Computed values

1. Si2CGe in No. 156, 16 GPa: DFT-PBEsol volume per atom 12.8 A^3/atom
2. Zn2NCl in No. 156, +3% (0001) biaxial strain: SevenNet-0+D3(BJ) (machine-learned potential) strain energy E_s 17.46 meV per atom, direction-averaged in-plane stress σ_ip (positive for tension) 5.224 GPa
3. BeCrN2 in P63/mmc: MACE-MPA-0 (machine-learned potential) B_0 278 GPa
4. K2SrH2Br2 in P4/mmm, at 8 GPa: HSE06@PBE theoretical E_gap 3.73 eV
5. titanium hafnium niobium selenide (TiHf2NbSe8) in No. 35: DFT-PBEsol theoretical E_gap 0.00 eV
6. ordered Sn0.5Si1.5GeC in No. 156: GFN1-xTB (tight binding) volume per atom 15.9 A^3/atom
7. ordered AgI0.5Br0.5 in No. 38: PET-MAD-S 1.6 (machine-learned potential) volume per atom 28.0 A^3/atom
8. rock-salt hafnium carbide in No. 225, 20 GPa: PW91 near-Fermi-level density of states (DOS, window half-width ≈ 0.2 eV) 0.138 states/eV per atom, isotropically averaged Drude plasma energy 3.529 eV, mean ρ_0 × λ over crystal directions 28.00 10⁻¹⁶ Ω m²
9. cesium lanthanum sulfide (CsLaS2) in No. 166: DFT-PBE minimum optical phonon frequency ω_min at the Γ point (imaginary modes negative) 54.43 cm⁻¹
10. In2AlPAs2 in No. 44: PET-MAD-S 1.6 (machine-learned potential) ΔE_f -0.45 eV/atom
11. Ga2AlP2Sb in No. 44: HSE06+D3(BJ) theoretical E_gap 1.46 eV
12. ZrSSe in C2: PET-OMAD-S (machine-learned potential) ΔE_f -1.46 eV/atom
13. In5N2Sb3 in No. 119, +1.6% (001) biaxial strain: PET-OMat-S (machine-learned potential) volume per atom 27.2 A^3/atom
14. sodium gold oxide (NaAu3O2) in No. 164: MACE-MPA-0 (machine-learned potential) (remark: without LO-TO splitting) highest Γ-point phonon frequency 497 cm⁻¹
15. ordered Ga0.125Al0.875P in No. 6, uniaxial strain ε = +1% along [010]: PET-MAD-S 1.6 (machine-learned potential) strain energy E_s 0.862 meV per atom, σ_uniaxial (tensile > 0) 1.300 GPa
16. boron phosphide (BP) in No. 187, starting from the P-6m2 structure: DFT (LDA) theoretical E_g (direct) 0.676 eV; vs expt.: BP (F-43m): smallest direct gap = 4.25 eV (film, photo- and electroreflectance)